| Crystal | Symmetry | Case | Functional | Remark | Result | measured |
|---|---|---|---|---|---|---|
| NdNiAl2 intermetallic | Cmcm | +1% uniaxial strain along [001] | DFT-PBEsol | - | volume 18.3 Å³/atom | - |
| ordered GeSe0.25Te0.75 | Pmc2_1 | +3% biaxial strain in the (001) plane, other dimensions held | r2SCAN+rVV10 | - | energy relative to the unstrained cell 13.75 meV/atom; mean in-plane stress, positive in tension 2.617 GPa | - |
| barium vanadium oxide Ba3V2O8 | R-3m | -0.5% uniaxial strain along [1-100] | DFT (r2SCAN) | - | lattice constant c 21.36 Å; density 5.166 g/cm³; mean distance to the nearest neighbour 1.932 Å; shortest distance from V to its first shell of neighbours 1.704 Å; longest distance from V to its first shell of neighbours 1.720 Å; mean transverse strain 0.150 % | unstrained Ba3V2O8 (hexagonal, R-3m): density = 5.14 g/cm³ (298 K); unstrained Ba3V2O8 (R-3m): a = 5.791, c = 21.321 Å (diffraction) |
| TiV3Mn4 intermetallic | C2/m | - | DFT-PBEsol | - | formation energy -0.33 eV/atom | - |
| potassium lanthanum iodide KLaI4 | P4/mmm | - | LDA+SOC | - | formation energy -1.79 eV/atom | - |
| MnTiCl6 | R-3 | - | HLE17 | - | calculated band gap 1.83 eV | - |
| C18H12CuS12 | P-1 | -0.75% biaxial strain in the (010) plane | r2SCAN+D3(BJ) | - | longest distance from S to its first shell of neighbours 1.741 Å; strain normal to the (010) plane 0.566 % | - |
| strontium calcium tungsten oxide SrCaW2O8 | I-4 | - | DFT-PBEsol | doubtful | mean electron effective mass 3.41 m_e | - |